DFT results

* BaF₂ (barium fluoride) (P6̄2m): r²SCAN volume 17.8 Å3/atom; vs measured: BaF2 (Fm-3m): volume 19.86 Å³/atom (diffraction)
* L21 HfAu₂In: r²SCAN mass density 14.93 g cm⁻³, mean nearest-neighbour distance 2.917 angstrom, unit-cell edge length a 6.737 angstrom, average nearest-neighbor distance at the 8-coordinate Hf site 2.917 angstrom; vs measured: a = 6.514 Å (Cu2AlMn type, major phase of a two-phase alloy; Heusler ordering not confirmed, X-ray powder diffraction)
* NbMo₇ (Cmmm): PBEsol softest optical mode frequency at q = 0 (negative if unstable) 161.1 1/cm, λe-ph 0.343, electronic mean free path ℓ at 300 K 14.94 nm
* Cs2PdO2 (Cmc21): r²SCAN+D3(BJ)-ATM volume 20.6 Å3/atom
* Nb₃Se₂ (R3̄m): r²SCAN volume 18.8 Å3/atom
* rock salt lead selenide, applied [110]–[001] shear of +6.75%: LDA E(ε) − E(0) 6.215 meV/atom, shear stress τ 1.130 GPa
* ordered Hf₀.₅Zr₀.₅Au (P4mm): HSE06 softest optical mode frequency at q = 0 (negative if unstable) 95.63 1/cm
* Hf2Ru6B (Fm-3m): PBEsol bulk modulus B 264 GPa